Simulation summary

Q: What does PBEsol give for the orthorhombic CaCuO2 (001) surface (Cmcm, no. 63) (5.7 Å thick layer)?
A: The computed band gap is 0.00 eV.
When bulk CaCuO2 (P4/mmm) is measured, the band gap is 1.5 eV.

Q: What does r2SCAN give for rhombohedral La2Ir3Hg (R-3m, no. 166)?
A: The computed band gap is 0.00 eV.

Q: What does r2SCAN give for trigonal CaMg2S3 (P-3m1, no. 164)?
A: The computed band gap is 3.28 eV.

Task: estimate the HSE12s result for tetragonal HfNbTi3C5 (I4mm, no. 107).
Answer: computed band gap 0.00 eV

Q: What does HISS+SOC give for a (11-20) film of CdInSbSe (about 9 Å thick (on the ordered crystal's own axes))?
A: The computed band gap is 1.93 eV.

Q: What does PBEsol give for the rhombohedral Ba2PtAl2 (11-20) surface (R-3m, no. 166) (8.6 Å thick layer)?
A: The computed band gap is 0.00 eV.

Q: What does HSE06 give for the tetragonal CaAuCuGe2 (100) surface (I-4m2, no. 119) (8.5 Å thick layer)?
A: The computed band gap is 0.00 eV.

Q: What does HSE06 give for cubic ScZr3N4 (Pm-3m, no. 221)?
A: The computed band gap is 0.00 eV.

Q: What does HSE06 give for the (11-20) surface of Pb5STe4 (R-3m) (4.5 Å film)?
A: The computed band gap is 1.77 eV.

Task: estimate the WC result for monoclinic Ag4Ge2S4TeSe (Cm, no. 8).
Answer: computed band gap 0.45 eV

Task: estimate the HSE06 result for cubic Ta4Pt4Al3In (P-43m, no. 215).
Answer: computed band gap 1.22 eV

Task: estimate the PBEsol result for NbRh3In2 (P4/mmm).
Answer: computed band gap 0.00 eV

Q: What does HSE06 give for the hexagonal Zr2TiN (11-20) surface (P63/mmc, no. 194) (4.8 Å thick layer)?
A: The computed band gap is 0.00 eV.

Q: What does HSE06 give for the hexagonal RhCo3 (0001) surface (P63/mmc, no. 194) (4.1 Å thick layer)?
A: The computed band gap is 0.00 eV.

Q: What does LDA give for the monoclinic Ge2STe (010) surface (P21/m, no. 11) (10.0 Å thick layer)?
A: The computed band gap is 0.84 eV.

Q: What does HSE06+D3(BJ) give for W4MoS6Te4 (Cm)?
A: The computed band gap is 1.27 eV.

Q: What does PBEsol give for orthorhombic Ag21Al2Sn (Immm, no. 71)?
A: The computed band gap is 0.00 eV.

Q: What does HSEsol give for the tetragonal In4GaAs5 (100) surface (I-4, no. 82) (14.2 Å thick layer)?
A: The computed band gap is 1.30 eV.
In experiments on In0.8Ga0.2As (alloy, zinc blende, F-43m), the band gap is 0.56 eV (film, 77 K, photoluminescence).

Q: What does HSE06 give for monoclinic Mg8NiPd5Cu2 (P2/m, no. 10)?
A: The computed band gap is 0.00 eV.

Q: What does PBEsol+DMFT give for AgCo4MnSe8 (F-43m)?
A: The computed band gap is 0.00 eV.

Q: What does r2SCAN give for the monoclinic Li2Ba2ZrS5 (010) surface (C2/m, no. 12) (6.0 Å thick layer)?
A: The computed band gap is 0.68 eV.

Task: estimate the HISS result for a (110) film of MgSc2Ir (about 9 Å thick (on the ordered crystal's own axes)).
Answer: computed band gap 0.00 eV

Task: estimate the HSE06 result for tetragonal ThCuAsO (P4/nmm, no. 129).
Answer: computed band gap 0.00 eV

Task: estimate the HSEsol result for the (100) surface of Pd6CuZn2 (Fmmm) (4.0 Å film).
Answer: computed band gap 0.00 eV

Q: What does HSE06 give for monoclinic CaNi3Sb2 (C2/m, no. 12)?
A: The computed band gap is 0.00 eV.

Q: What does HISS give for the monoclinic Sr2ScZrO6 (010) surface (P21/c, no. 14) (5.8 Å thick layer)?
A: The computed band gap is 0.00 eV.

Task: estimate the HSE06 result for a (001) film of Ta4Mo (about 8 Å thick ({100} on the underlying cubic axes), with V for the outermost Ta).
Answer: computed band gap 0.00 eV

Q: What does HSE06 give for monoclinic Ba3Sr (C2/m, no. 12)?
A: The computed band gap is 0.00 eV.

Q: What does CAM-B3LYP give for tetragonal SnCd2HgSe4 (I-4, no. 82)?
A: The computed band gap is 3.50 eV.

Task: estimate the HSE06 result for the trigonal NiAuSnSb (11-20) surface (P3m1, no. 156) (8.2 Å thick layer).
Answer: computed band gap 0.00 eV

Q: What does PBEsol give for the orthorhombic BaSr2Pd (001) surface (Cmcm, no. 63) (5.2 Å thick layer)?
A: The computed band gap is 0.00 eV.

Task: estimate the r2SCAN result for monoclinic zirconium monoxide (ZrO) (C2/m, no. 12).
Answer: computed band gap 0.00 eV